{"formula": "rock-salt HgTe", "sg": "Fm-3m", "case": "at 4 GPa", "xc": "DFT-HSE06", "electronic density of states near the Fermi level (within about 0.2 eV) [states/eV per atom]": 0.438, "mean magnitude of the group velocity on the Fermi surface [10⁵ m/s]": 9.863}
{"formula": "Hf4CrC2N3", "sg": "I4mm", "case": "on the lattice of Ti4CrC2N3", "xc": "DFT-r2SCAN", "electronic density of states near the Fermi level (within about 0.2 eV) [states/eV per atom]": 0.300, "DOS spin polarization near E_F [%]": 31.98, "largest local magnetic moment (spin contribution) [μB]": 1.959}
{"formula": "ScTa₅", "sg": "C2/m", "xc": "HISS", "electronic density of states near the Fermi level (within about 0.2 eV) [states/eV per atom]": 0.925}
{"formula": "Mg₄ZnGa", "sg": "P4/mmm", "case": "+3% uniaxial strain along [100]", "xc": "DFT-PBEsol", "electronic density of states near the Fermi level (within about 0.2 eV) [states/eV per atom]": 0.386, "uniaxial stress σ (positive in tension) [GPa]": 1.249}
{"formula": "Ti₆NiPt", "sg": "Pm3̄", "xc": "r2SCAN+rVV10", "electronic density of states near the Fermi level (within about 0.2 eV) [states/eV per atom]": 1.151}
{"formula": "In3B2SbAs4", "sg": "Imm2", "xc": "DFT-PBEsol", "electronic density of states near the Fermi level (within about 0.2 eV) [states/eV per atom]": 0.129}
{"formula": "Mg4Mo2N", "sg": "I4/mmm", "xc": "DFT-PBEsol", "electronic density of states near the Fermi level (within about 0.2 eV) [states/eV per atom]": 0.543}
{"formula": "TaNbCo3Al3", "sg": "P4mm", "case": "+2% biaxial strain in the (001) plane, other dimensions held", "xc": "DFT (LDA)", "electronic density of states near the Fermi level (within about 0.2 eV) [states/eV per atom]": 0.860}
{"formula": "EuMgAl₃", "sg": "I4̄m2", "xc": "DFT-HSE06", "electronic density of states near the Fermi level (within about 0.2 eV) [states/eV per atom]": 0.217, "DOS spin polarization near E_F [%]": -6.55, "polycrystalline shear modulus in the Voigt-Reuss-Hill approximation [GPa]": 40.92, "modulus of elasticity (Hill average) [GPa]": 96.97, "elastic stiffness coefficient c11 [GPa]": 87.40, "elastic stiffness coefficient c12 [GPa]": 30.90}
{"formula": "CoNi₂In₃", "sg": "P3̄m1", "xc": "DFT (LDA)", "electronic density of states near the Fermi level (within about 0.2 eV) [states/eV per atom]": 0.776, "largest local magnetic moment (spin contribution) [μB]": 0.001}
{"formula": "TaNi₇", "sg": "Fm3̄m", "xc": "revTPSS", "electronic density of states near the Fermi level (within about 0.2 eV) [states/eV per atom]": 1.093, "DOS spin polarization near E_F [%]": -52.35, "largest local magnetic moment (spin contribution) [μB]": 0.828}
{"formula": "Zr₄PdNi", "sg": "I422", "xc": "mBEEF", "electronic density of states near the Fermi level (within about 0.2 eV) [states/eV per atom]": 1.050}
{"formula": "TiCo2Sn", "sg": "P4/mmm", "case": "+1% biaxial strain in the (001) plane", "xc": "DFT (LDA)", "electronic density of states near the Fermi level (within about 0.2 eV) [states/eV per atom]": 0.913, "mean magnitude of the group velocity on the Fermi surface [10⁵ m/s]": 1.874, "DOS spin polarization near E_F [%]": -19.85, "largest local magnetic moment (spin contribution) [μB]": 0.652, "expt.": "unstrained TiCo2Sn (Fm-3m): ordered moment 1.03 μB (for Co, Moment per Co)"}
{"formula": "CN", "sg": "F-43m", "xc": "DFT-HSE06", "electronic density of states near the Fermi level (within about 0.2 eV) [states/eV per atom]": 0.488, "mean magnitude of the group velocity on the Fermi surface [10⁵ m/s]": 7.376}
{"formula": "MgYAu₂", "sg": "Amm2", "xc": "SCAN", "electronic density of states near the Fermi level (within about 0.2 eV) [states/eV per atom]": 0.498, "mean magnitude of the group velocity on the Fermi surface [10⁵ m/s]": 5.093}
{"formula": "LaPtAlO6", "sg": "P312", "case": "-3% biaxial strain in the (10-10) plane, other dimensions held", "xc": "BLYP", "electronic density of states near the Fermi level (within about 0.2 eV) [states/eV per atom]": 0.889, "strain energy per atom [meV per atom]": 22.44, "average of the two in-plane principal stresses (tension taken as positive) [GPa]": -9.220}
{"formula": "bcc silver", "xc": "DFT-PBEsol", "electronic density of states near the Fermi level (within about 0.2 eV) [states/eV per atom]": 0.281, "mean magnitude of the group velocity on the Fermi surface [10⁵ m/s]": 13.68, "elastic stiffness coefficient c11 [GPa]": 108.2, "elastic stiffness coefficient c12 [GPa]": 118.8, "elastic stiffness coefficient c44 [GPa]": 66.46}
{"formula": "Ag₂TiN₂", "sg": "P3̄m1", "xc": "DFT-r2SCAN", "electronic density of states near the Fermi level (within about 0.2 eV) [states/eV per atom]": 0.231}
{"formula": "FeAlGe", "sg": "P4₂/mmc", "xc": "r2SCAN+SOC", "electronic density of states near the Fermi level (within about 0.2 eV) [states/eV per atom]": 0.547, "energy relative to the P4/nmm phase [meV per atom]": 91.46}
{"formula": "RhNi₂Cu₅", "sg": "C2/m", "xc": "WC", "electronic density of states near the Fermi level (within about 0.2 eV) [states/eV per atom]": 1.117}
{"formula": "HfTe₃Se", "sg": "Ama2", "xc": "rev-vdW-DF2", "electronic density of states near the Fermi level (within about 0.2 eV) [states/eV per atom]": 0.187}
{"formula": "RbSbH₆", "sg": "Pmmm", "case": "at 2.5 GPa", "xc": "rVV10", "electronic density of states near the Fermi level (within about 0.2 eV) [states/eV per atom]": 0.117}
{"formula": "Fe₄CoPt₃", "sg": "P4/mmm", "xc": "DFT-HSE06", "electronic density of states near the Fermi level (within about 0.2 eV) [states/eV per atom]": 0.368, "DOS spin polarization near E_F [%]": -47.11, "largest local magnetic moment (spin contribution) [μB]": 3.525}
{"formula": "ordered W₁.₅Mo₀.₅Si", "sg": "Fmm2", "xc": "DFT (LDA)", "electronic density of states near the Fermi level (within about 0.2 eV) [states/eV per atom]": 0.616}
{"formula": "NiAs-type beryllium telluride", "case": "at 5 GPa", "xc": "DFT-HSE06", "electronic density of states near the Fermi level (within about 0.2 eV) [states/eV per atom]": 0.096}
{"formula": "Y4SnSiS2", "sg": "I-4m2", "xc": "rev-vdW-DF2", "electronic density of states near the Fermi level (within about 0.2 eV) [states/eV per atom]": 0.235}
{"formula": "CrRu3", "sg": "Pm-3m", "case": "+0.8% uniaxial strain along [001]", "xc": "vdW-DF-cx", "electronic density of states near the Fermi level (within about 0.2 eV) [states/eV per atom]": 1.069, "mean magnitude of the group velocity on the Fermi surface [10⁵ m/s]": 4.415, "strain energy per atom [meV per atom]": 0.840, "uniaxial stress σ (positive in tension) [GPa]": 2.304}
{"formula": "Ti₂FeN", "sg": "P6₃/mmc", "case": "on the lattice of Hf2FeN", "xc": "DFT-r2SCAN", "electronic density of states near the Fermi level (within about 0.2 eV) [states/eV per atom]": 0.863, "DOS spin polarization near E_F [%]": 2.13, "largest local magnetic moment (spin contribution) [μB]": 2.966, "orbital moment m_orb of the most strongly magnetic element [μB]": 0.045}
{"formula": "HfFeAuSi₂", "sg": "I4̄m2", "xc": "DFT (LDA)", "electronic density of states near the Fermi level (within about 0.2 eV) [states/eV per atom]": 0.599}
{"formula": "Fe₅Pt₄Ni", "sg": "P4/mmm", "xc": "DFT-HSE06", "electronic density of states near the Fermi level (within about 0.2 eV) [states/eV per atom]": 0.358, "DOS spin polarization near E_F [%]": -43.40, "largest local magnetic moment (spin contribution) [μB]": 3.534}
{"formula": "WNi₄Ag₃", "sg": "I4/mmm", "case": "on the lattice of WPt4Ag3", "xc": "r2SCAN+rVV10", "electronic density of states near the Fermi level (within about 0.2 eV) [states/eV per atom]": 0.567}
{"formula": "CrNi₆P", "sg": "P4/mmm", "xc": "MVS", "remark": "doubtful: the cells may be in different spin or electronic states, so their differences needn't come from the stated change", "electronic density of states near the Fermi level (within about 0.2 eV) [states/eV per atom]": 0.885, "DOS spin polarization near E_F [%]": -9.19}